Simulation summary

optB88-vdW predicts that MnFeNi in Imm2 (remark: doubtful: it includes the strain energy of another functional's geometry) has a formation energy from the elements of 0.05 eV/atom.
DFT-PBEsol gives 2H-YCuO2 in P63/mmc a cell volume per atom of 15.1 Å^3/atom.
DFT-r2SCAN predicts that SrMgTe$_2$ in R$\bar{3}$m has a direction-averaged hole mass m$_h$ (harmonic mean) of 0.345 mₑ.
PET-MAD-S 1.6 (machine-learned potential) predicts that Au$_3$CuAg$_2$ in C2/m has a cell volume per atom of 16.6 Å^3/atom.
Measurements on SrSeO4 (P21/c) find a volume of 14.52 Å³/atom (diffraction). DFT (LDA) gives SrSeO$_4$ in I4$_1$/a a cell volume per atom of 13.2 Å^3/atom.
PBEsol+SOC gives V$_7$Pt in I4/mmm an electronic DOS in a window of about ±0.2 eV centered on the Fermi energy of 0.750 states/eV per atom.
vdW-DF gives RuIn3 in P42/mnm (+1.6% uniaxial strain along [110]) a computed band gap of 0.20 eV.
rigid-ion Morse (force field) gives ordered BaSi$_{0.5}$Ge$_{0.5}$O$_3$ in P2$_1$ a cell volume per atom of 17.1 Å^3/atom.
DFT-r2SCAN predicts that Cu$_2$ZnHfS$_4$ in I$\bar{4}$2m (+0.8% biaxial strain in the (001) plane) has a strain along the (001) plane normal of -1.120 %.
DFT-PBEsol predicts that YCuOSe in P4/nmm (at 7.5 GPa) (remark: without LO-TO splitting) has a highest Γ-point phonon frequency of 554 cm^-1.
DFT-HSE06 predicts that ordered In$_2$Si$_{0.5}$Ge$_{0.5}$STe$_2$ in Amm2 (at 1 GPa) has an electronic DOS in a window of about ±0.4 eV centered on the Fermi energy of 0.339 states/eV per atom.
DD-r2SCANH gives ordered Mg$_{0.4}$Cd$_{0.6}$S in R$\bar{3}$m a computed minimum direct band gap of 2.545 eV.